Within optB86b-vdW, Nb on the Ti site in Mo1 S4 Ti1 [P-6m2] (x_Nb = 25%) (remark: doubtful: the average over energy may be far from the value at the Fermi level itself, and can even change the other way) is found to have a DOS near E_F (about ±0.4 eV) of 0.329 states/eV per atom.
Zn2SiO4 [I-42d] was studied in DFT-r2SCAN, where its unit-cell parameter a equals 7.022 Å and its cell parameter along the c axis equals 6.454 Å. When it is measured, a = 7.007, c = 6.464 Å (diffraction structure refinement).